Task: estimate the DFT (PBEsol) result for Ca<sub>4</sub>Cl<sub>5</sub>F<sub>3</sub> (space group Pm) (remark: doubtful).
Answer: m<sub>h</sub>* (harmonic average over directions) 3.218 m_e

Task: estimate the r2SCAN+D3(BJ) result for SnCuS<sub>3</sub> (space group R-3) (under uniaxial strain of -0.75% in the [0001] direction).
Answer: lattice parameter a 6.228 angstrom, unit-cell edge length c 18.41 angstrom, mass per unit volume 4.487 g/cm3, mean NN distance 2.256 angstrom, shortest center-to-vertex distance in the Sn coordination polyhedron 2.557 angstrom and distance from tin to the furthest atom in its first coordination sphere 2.563 angstrom

Q: What does LAK give for Si<sub>4</sub>GeC<sub>3</sub> (space group P-43m) (remark: doubtful: it includes the strain energy of another functional's geometry)?
A: The SiC–SiGe mixing energy (F-43m endmembers as reference) is 472.8 meV atom⁻¹.

Task: estimate the DFT (PBEsol) result for AlBaP<sub>2</sub>O<sub>8</sub> (space group P-3m1).
Answer: lowest optical phonon frequency at Γ (imaginary shown as negative) 45.82 cm^-1

Task: estimate the MS2 result for CaBa<sub>3</sub> (space group Fm-3m) (at the lattice parameters of Ba<sub>3</sub>Sr) (remark: doubtful).
Answer: Fermi velocity averaged over the Fermi surface 1.889 10⁵ m/s

Task: estimate the DFT (PBEsol) result for Al<sub>2</sub>GaN<sub>2</sub>P (space group P3m1) (under uniaxial strain of -0.75% in the [11-20] direction).
Answer: EPC constant λ 0.286 and 300 K electron mean free path 15.05 nm

Q: What does optB88-vdW give for TaCo2Al (space group Fm-3m)?
A: The mean density of states in a window of roughly ±0.2 eV centred on E<sub>F</sub> is 0.588 states/eV per atom, the Fermi velocity averaged over the Fermi surface is 2.568 10⁵ m/s, the spin polarization near the Fermi level is 1.11 % and the largest on-site spin moment is 0.852 μ_B.
In experiments on it, the ordered moment is 0.75 μB (for Co).

Task: estimate the PET-OMAD-S (machine-learned potential) result for theta-Al2O3 (space group C2/m) (+0.8% uniaxial strain along [100]).
Answer: average lattice thermal conductivity at 300 K 34.53 W/(m K) and isotopically pure lattice thermal conductivity κ<sub>pure</sub> at 300 K, averaged over x, y and z 34.59 W/(m K)
Experimentally, unstrained Al2O3 (corundum, R-3c) has a thermal conductivity of 40 W/(m K).

Q: What does MACE-MPA-0 (machine-learned potential) give for Mg3IrNi2In3 (space group P-62m)?
A: The elastic modulus C<sub>44</sub> is 31.13 GPa, the Poisson's ratio (Voigt–Reuss–Hill average) is 0.314, the longitudinal sound speed in the polycrystalline material is 3.965 km s⁻¹, the v<sub>t</sub> (polycrystal) is 2.066 km s⁻¹ and the Debye characteristic temperature from elastic data is 264.5 K.

Q: What does DFT (r2SCAN) give for MgTe (space group Fm-3m) (+1.5% biaxial strain in the (001) plane)?
A: The strain-induced change in total energy is 3.705 meV atom⁻¹ and the mean biaxial stress (tension positive) is 1.456 GPa.

Task: estimate the DFT (PBEsol) result for CdLiPTe<sub>4</sub> (space group I-4).
Answer: m<sub>h</sub>* (harmonic average over directions) 0.486 m_e, polycrystalline shear modulus in the Voigt-Reuss-Hill approximation 5.92 GPa, Young's modulus (Voigt–Reuss–Hill average) 15.93 GPa, elastic modulus C<sub>11</sub> 27.39 GPa and elastic modulus C<sub>12</sub> 10.23 GPa

Q: What does rVV10+SOC give for Ba2FeLi (space group R3m) (remark: not the ground state)?
A: The net magnetization is 0.60 μ_B/atom.

Q: What does r2SCAN+D3(BJ) give for Au<sub>2</sub>Rb<sub>2</sub>SeS (space group Amm2)?
A: The average high-frequency dielectric constant is 4.425 and the mean long-wavelength refractive index is 2.103.

Q: What does r2SCAN+D3(BJ) give for Rb2Sc2F4BrCl3 (space group I4mm)?
A: The static dielectric constant ε<sub>0</sub> is 6.9.

Q: What does r2SCAN+D3(BJ) give for Nb<sub>3</sub>Te<sub>2</sub> (space group I4/mmm)?
A: The formation enthalpy is -0.41 eV atom⁻¹.

Q: What does PET-OMat-S (machine-learned potential) give for AlCo<sub>3</sub>Zr<sub>2</sub> (space group R-3m)?
A: The elastic modulus C<sub>44</sub> is 50.59 GPa, the Poisson's ratio (Voigt–Reuss–Hill average) is 0.295, the longitudinal sound speed in the polycrystalline material is 5.926 km s⁻¹, the v<sub>t</sub> (polycrystal) is 3.193 km s⁻¹ and the Debye characteristic temperature from elastic data is 436.2 K.